According to DFT (r2SCAN), Cd$_5$HgSe$_3$Te$_3$ [Cm, monoclinic] (+0.5% axial strain in the [100] direction) has a strain energy of 0.092 meV/atom and an applied uniaxial stress (σ > 0 for tension) of 0.202 GPa.
According to PBE0@PBE, AlAs$_6$Ga$_3$In$_2$ [P1, triclinic] (+2.4% equibiaxial strain in (001)) has a calculated energy gap of 1.3 eV.
According to MACE-MPA-0 (machine-learned potential), ordered Sn$_{0.25}$Ge$_{0.25}$Si$_{0.5}$O$_2$ [C2, monoclinic] has an incompressibility of 18 GPa.
According to DFT (r2SCAN), ordered Sn$_{0.875}$Si$_{0.125}$ [P3m1, trigonal] (-1.5% equibiaxial strain in (0001)) has a strain perpendicular to the (0001) plane of 0.654 %.
According to DFT (PBE), ordered Sc$_{0.75}$In$_{0.25}$N [R$\bar{3}$m, rhombohedral] (+0.75% axial strain in the [1$\bar{1}$00] direction) has a strain energy of 0.640 meV/atom and an applied uniaxial stress (σ > 0 for tension) of 2.458 GPa.
According to vdW-DF2, CuNiTi [I4mm, tetragonal] has an average volume per atom of 14 Å³/atom.
At the SevenNet-l3i5 (machine-learned potential) level, ordered Ga$_{0.5}$Al$_{0.5}$N [P3m1, trigonal] shows a Hill shear modulus of 103.3 GPa, a Hill-averaged Young's modulus of 260.5 GPa, an elastic constant C$_{11}$ of 333.0 GPa, an elastic constant C$_{12}$ of 128.0 GPa, an elastic constant C$_{13}$ of 90.15 GPa and an elastic constant C$_{33}$ of 351.1 GPa.
According to HSEsol, rock-salt gallium(III) nitride [Fm$\bar{3}$m, cubic] has a calculated smallest direct gap of 4.084 eV. In experiments on GaN (wurtzite, P63mc), the band gap is 3.4 eV (optical).